We ran DFT (r2SCAN) on GaAlCu2O4 (space group P-3m1) (1/1 superlattice) and found that its mean atomic volume is 10.4 Å^3/atom.

When ZnCa3O (space group Pm-3m) is calculated with SevenNet-0 (machine-learned potential), the mean atomic volume is 22.7 Å^3/atom.

In the lab, Bi2Se3 (R-3m) shows a volume of 28.38 Å³/atom (diffraction). We ran DFT (r2SCAN) on Bi2Se3 (space group R-3c) and found that its mean atomic volume is 31.5 Å^3/atom.

We ran DFT (PBEsol) on GaBP2 (space group P3m1) ((10-10)-plane biaxial strain: +0.8%) and found that its mean atomic volume is 15.7 Å^3/atom.